{"formula": "tetragonal Hg2GeTe4", "sg": "I-4", "xc": "DFT (r2SCAN)", "calculated smallest direct gap [eV]": 0.457, "experiment": "band gap 0.4 eV (polycrystal, Goldsmid-Sharp estimate from the measured Seebeck maximum)"}